Calculated properties

trigonal selenium (space group P3_121, no. 152); PBE+D4; volume per atom 24.3 Å3/atom; vs measured: volume = 26.10 Å³/atom (diffraction)
LiYSeTe (space group P3m1); DFT (PBE); volume per atom 26.2 Å3/atom
trogtalite (cobalt diselenide), under uniaxial strain of -1% in the [111] direction; DFT (PBEsol); volume per atom 15.7 Å3/atom; vs measured: unstrained CoSe2 (Pa-3): volume = 16.76 Å³/atom (diffraction)
orthorhombic vanadium pentoxide (space group Pmm2, no. 25); MACE-MPA-0 (machine-learned potential); volume per atom 11.2 Å3/atom; vs measured: V2O5 (Pmmn): volume = 12.65 Å³/atom (diffraction)
rhombohedral copper antimony diselenide (space group R3m, no. 160); r2SCAN meta-GGA; volume per atom 25.8 Å3/atom
Al (space group I-43d); DFT (PBEsol); volume per atom 17.3 Å3/atom; vs measured: Al (Fm-3m): volume = 16.60 Å³/atom (diffraction)
PbCd2ZnSe4 (space group P3m1); PET-OMAD-S (machine-learned potential); volume per atom 28.7 Å3/atom
rhombohedral Au5Bi (space group R32, no. 155), under uniaxial strain of +1.6% in the [1-100] direction; PBE+D3; volume per atom 19.6 Å3/atom
orthorhombic ZrGe2O6 (space group C222, no. 21); r2SCAN meta-GGA; volume per atom 19.4 Å3/atom
hexagonal W2MoC3 (space group P-6m2, no. 187); DFT (PBE); volume per atom 10.5 Å3/atom
Sr2BiNbO6 (space group Pmm2); TPSS; volume per atom 17.3 Å3/atom
cubic potassium tantalate, (001) biaxial strain, ε = -2%; PET-OMat-S (machine-learned potential); volume per atom 12.6 Å3/atom; vs measured: unstrained KTaO3 (Pm-3m): volume = 12.69 Å³/atom (298 K, diffraction)
orthorhombic Fe3Co4PtPd4 (space group Pmm2, no. 25), (010) biaxial strain, ε = -2.25%; EAM (force field); volume per atom 12.7 Å3/atom
trigonal Ga2PAs (space group P3m1, no. 156), ordered, space group P3m1, 33% unlike pairs; PET-OMat-S+D3(BJ) (machine-learned potential); volume per atom 21.5 Å3/atom
SrBiO2Br (space group Cmcm); PET-OMat-S+D3(BJ) (machine-learned potential); volume per atom 21.0 Å3/atom; vs measured: volume = 20.88 Å³/atom (diffraction)
trigonal titanium dioxide (space group P3_121, no. 152); GFN1-xTB (tight binding); volume per atom 17.0 Å3/atom; vs measured: TiO2 (P42/mnm): volume = 10.39 Å³/atom (300 K, diffraction)
InAlP2 (space group P-4m2); RPBE; volume per atom 24.1 Å3/atom
monoclinic NbW3S7Se (space group Pm, no. 6), under uniaxial strain of +0.75% in the [010] direction; GFN1-xTB (tight binding); volume per atom 17.1 Å3/atom
D022 TiAl3 (space group I4/mmm); PET-MAD-S 1.6 (machine-learned potential); volume per atom 15.6 Å3/atom
tetragonal HfZr2Fe (space group P4/mmm, no. 123); DFT-LDA; volume per atom 17.9 Å3/atom
rhombohedral Sc3Al2N5 (space group R-3m, no. 166), (11-20) biaxial strain, ε = +2%; SevenNet-0 (machine-learned potential); volume per atom 10.5 Å3/atom
tetragonal PbRu2SnO6 (space group P4/mmm, no. 123), under 8 GPa; PET-OMat-S (machine-learned potential); volume per atom 12.0 Å3/atom
Na6AsPO8 (space group P23), at 5 GPa; DFT (PBEsol); volume per atom 12.4 Å3/atom
hexagonal Ga2NP (space group P-6m2, no. 187); rev-vdW-DF2; volume per atom 20.3 Å3/atom